Simulation summary

Compound, Space group, System, experiment, Theory, Remark, Calculated E_gap [eV]
NaH, F-43m, -, -, HSE, -, 4.6
ThP2Se6, P42/m, -, -, r²SCAN+rVV10, -, 2.1
NaI, F-43m, -, NaI (Fm-3m): optical gap 5.6 eV (lowest absorption peak), HSE, -, 4.9
Ga2Se2S, Imm2, -, -, HSE, -, 2.4
RbCuZnI6, P2, -, -, HSE, -, 1.6
cubic double perovskite Ba2ScTaO6, -, -, "band gap 4.66 eV (powder, diffuse reflectance)", HSE, -, 4.7
PbICl, P4/nmm, -, -, G0W0 with spin-orbit coupling, -, 3.3
NdRe4Si2, Cmmm, -, -, GGA-PBEsol, 4f levels left out, 0.0
LiPb2InSe4, C2/m, -, -, HSE, -, 0.7
K3Cu3P2, R-3m, -, -, HSE, -, 2.1
PtGeTe, P213, -, -, HSE, -, 0.5
PdSeIBr, P-1, -, -, HSE, -, 1.3
GeSiHI, P3m1, start: HSE06, -, GW (G0W0@HSE06), -, 2.3
Pd2PtH2, R3m, -, -, GGA-PBEsol, -, 0.0
KAlW2O8, P-3m1, -, -, evGW0, -, 8.0
BaCuBr3, Cc, -, -, DD-r²SCANH with spin-orbit coupling, -, 5.3